Compound; Symmetry; System; measured; Method; Remark; Calculated energy band gap [eV]
ScPdCuSn; F-43m; -; -; HSE12s; -; 0.0
SrCaMnSeO6; I-4, tetragonal; -; -; hybrid DFT (HSE06); not the ground state; 0.0
Y3Zr2TiN6; C2/m, monoclinic; -; -; DFT (r2SCAN); -; 0.0
MgPb4Se3S2; Immm, orthorhombic; -; -; LDA (VWN); -; 0.2
Se2Br; C2/m; -; -; r2SCAN+D4; -; 0.8
kotulskite (palladium monotelluride); P63/mmc, hexagonal; +2.4% uniaxial strain along [1-100], other dimensions held; unstrained PdTe (NiAs type, P63/mmc): band gap = 0 eV (a metal, no gap); r2SCAN+rVV10; -; 0.0
HfSiGe2O8; Cmm2, orthorhombic; -; -; hybrid DFT (HSE06); -; 4.3
MgZnO2; R3m, rhombohedral; -1.5% uniaxial strain along [11-20]; Mg0.5Zn0.5O (alloy): band gap = 4.5 eV (film, metastable solid solution); hybrid DFT (HSE06); -; 3.4
SrScAg2; P4/mmm, tetragonal; -; -; DFT (r2SCAN); -; 0.0
Ga3PAs2; P3m1, trigonal; +1% uniaxial strain along [0001]; -; WC; -; 0.6
Cs3H2F; Immm, orthorhombic; at 1.5 GPa; -; TASK; -; 4.9
Ba2Ca2SiGeSe8; Pm, monoclinic; -; -; DD-RSH-CAM; -; 3.2
Sc4S; R-3m, rhombohedral; at 2 GPa; -; MS1; -; 0.0
InBi; P4/nmm; -; -; r2SCAN-L; -; 0.0
SnSi3; P3m1; -3% uniaxial strain along [0001], other dimensions held; -; DFT (r2SCAN); doubtful: the gap is so narrow that the bands may be crossed or inverted; 0.1
YAl3N4; Pmm2, orthorhombic; -; -; TPSSh; -; 2.6
SrIn2O4; P21/m; -; SrIn2O4 (Pnma): optical gap = 3.8 eV (from a Tauc plot, at an unstated temperature, by diffuse reflectance, on a powder); hybrid DFT (HSE06); -; 3.7
Pb5SnTe6; C2/m, monoclinic; +2.25% biaxial strain in the (100) plane, other dimensions held; -; N12; -; 0.6
H2InCl5; P1, triclinic; -; -; r2SCAN+D3(BJ); -; 4.0
MnAl2Te4; I-42m, tetragonal; +2.25% shear strain between [001] and [110]; -; HISS; -; 2.4
MnS2; Pa-3; -; -; hybrid DFT (HSE06); -; 1.9
lead metavanadate; C2/m, monoclinic; -; PbV2O6 (Pnma): band gap = 2.6 eV; DFT (r2SCAN); -; 2.2
Mg2CdP2; P3m1, trigonal; -; -; hybrid DFT (HSE06); -; 1.4
Hf8TeSeS2; Imm2, orthorhombic; -; -; SG4; -; 0.0